[DFT (PBEsol)] rock-salt RaSe in Fm-3m (remark: without LO-TO splitting): highest phonon wavenumber at q = 0 (without LO–TO splitting) = 94 1/cm
[HSE06+BSE] SO2 in No. 41, at 2 GPa: binding energy E_b of the lowest-energy direct exciton = 3.270 eV, photon energy of the first optically allowed exciton resonance = 1.689 eV
[mTASK] Ba2ZrSnO6 in No. 225: calculated VBM–CBM gap = 5.6 eV; vs experiment: BaZr0.5Sn0.5O3 (alloy, Pm-3m): band gap = 4.2 eV (UV-vis diffuse reflectance at room temperature)
[DFT-LDA] NaRhTe2 in No. 166 (remark: doubtful: the gap is so narrow that the bands may be inverted): direction-averaged hole mass m_h (harmonic mean) = 0.597 mₑ
[r2SCAN meta-GGA] GaAl4N2As3 in No. 160: average volume per atom = 17 Å3/atom
[SevenNet-0 (machine-learned potential)] CdAl4P4Te in No. 160, -1% uniaxial strain along [11-20] (remark: without LO-TO splitting): highest phonon wavenumber at q = 0 (without LO–TO splitting) = 410 1/cm
[PET-OMat-S (machine-learned potential)] CuHg2GaTe4 in No. 121: G_VRH = 16.82 GPa, Young's modulus (Voigt–Reuss–Hill average) = 44.12 GPa, C11 = 52.69 GPa, C12 = 30.87 GPa, C13 = 33.15 GPa, C33 = 51.68 GPa
[rVV10] ZrMoSe3Te in No. 156, +1% biaxial strain in the (0001) plane: density of states N(E) averaged over approximately E_F ± 0.2 eV = 0.423 states/eV per atom, energy relative to the unstrained structure = 1.682 meV atom⁻¹, ⟨σ_∥⟩ (tension positive) = 1.033 GPa
[DFT (PBEsol)] InGa2BSb4 in R3m (remark: without LO-TO splitting): highest phonon wavenumber at q = 0 (without LO–TO splitting) = 527 1/cm
[HISS+SOC] CdPb2Se3 in No. 164, on the lattice of MgPb2Se3: calculated minimum direct energy gap = 0.745 eV
[GW (G0W0 from r²SCAN)] K3GeSe3 in C2/m, -1.2% biaxial strain in the (010) plane: calculated VBM–CBM gap = 3.7 eV
[r2SCAN meta-GGA] CaTi2Ga4 in No. 139: intrinsic resistivity at 300 K = 50 μΩ cm
[DFT-LDA] Tl2BaSn2Te4 in C2/m, -1.5% uniaxial strain along [010]: calculated minimum direct energy gap = 0.757 eV
[MACE-MPA-0 (machine-learned potential)] TiW2Mo2C5 in No. 156: G_VRH = 144.5 GPa, Young's modulus (Voigt–Reuss–Hill average) = 384.2 GPa, C11 = 607.6 GPa, C12 = 243.8 GPa, C13 = 248.5 GPa, C33 = 682.2 GPa
[GFN1-xTB (tight binding)] In4NPAs2 in No. 82: G_VRH = 18.09 GPa, Young's modulus (Voigt–Reuss–Hill average) = 49.35 GPa, C11 = 79.92 GPa, C12 = 51.92 GPa, C13 = 51.28 GPa, C33 = 74.54 GPa
[r2SCAN meta-GGA] MgHg3RhNi in No. 12, at 4 GPa: lowest zone-centre optic mode frequency (negative when imaginary) = 21.90 1/cm
[r2SCAN meta-GGA] Ti2InB2 in No. 65: average volume per atom = 13 Å3/atom
[DFT (PBEsol)] NiWO4 in No. 13, +1% biaxial strain in the (001) plane (remark: not the ground state; without LO-TO splitting): highest phonon wavenumber at q = 0 (without LO–TO splitting) = 822 1/cm; vs experiment: unstrained NiWO4 (monoclinic wolframite, P2/c): highest zone-centre phonon = 892 cm⁻¹ (single crystal, 300 K, polarized Raman scattering)
[r²SCAN+D3(BJ)] In2Ga2TeSe5 in No. 8: CBM effective mass = 0.15 mₑ
[SevenNet-l3i5 (machine-learned potential)] Na3PTe4 in No. 217: bulk modulus K = 17 GPa
[r2SCAN meta-GGA] La4SnSe3 in No. 139, +1.6% uniaxial strain along [100], other dimensions held: mean nearest-neighbor separation = 3.107 angstrom, shortest Se–X distance (X in the first shell) = 3.079 angstrom, d_max from Se to its first coordination shell = 3.173 angstrom
[MACE-MPA-0 (machine-learned potential)] BaMgCdSb2 in No. 22: highest zone-center phonon frequency of the computed cell = 215.7 1/cm, excess enthalpy over a mechanical mixture of I4/mmm BaMg2Sb2 and I4/mmm BaCd2Sb2 = -10.04 meV atom⁻¹
[r2SCAN meta-GGA] MgInZr8Ag2 in No. 139, on the lattice of MgInZr8Cu2: lowest zone-centre optic mode frequency (negative when imaginary) = 82.22 1/cm
[MS-PBEl] Ta10CoCu in No. 12: net magnetization = 0.1 μB per atom
[HSE06 hybrid DFT] chalcopyrite CuGaSe2 in No. 122, -0.5% biaxial strain in the (100) plane: average volume per atom = 22 Å3/atom; vs experiment: unstrained CuGaSe2 (I-42d): volume = 21.76 Å³/atom (293 K, diffraction)
[PET-OMAD-S (machine-learned potential)] ZnZrTa in No. 67: average volume per atom = 18 Å3/atom
[HSE06 hybrid DFT] LuCuOS in No. 67: calculated minimum direct energy gap = 2.172 eV, direction-averaged hole mass m_h (harmonic mean) = 0.481 mₑ
[HSE06 hybrid DFT] BeZnGe2Bi4 in I-4: calculated VBM–CBM gap = 0.0 eV
[HSE06 hybrid DFT] Pb6HgSe3Te4 in No. 160: average volume per atom = 42 Å3/atom
[r2SCAN meta-GGA] Si2CSn in No. 42: d_max from Sn to its first coordination shell = 2.223 angstrom
[r2SCAN meta-GGA] KBiO2 in No. 15, +3% biaxial strain in the (010) plane, other dimensions held: static dielectric constant ε_0 = 17
[MACE-MPA-0 (machine-learned potential)] ScInZr2B4 in No. 65: G_VRH = 39.36 GPa, Young's modulus (Voigt–Reuss–Hill average) = 106.2 GPa, ν_H = 0.350, polycrystalline P-wave velocity = 5.589 km/s, S-wave velocity of the polycrystalline material = 2.688 km/s, Debye temperature from elastic constants = 367.4 K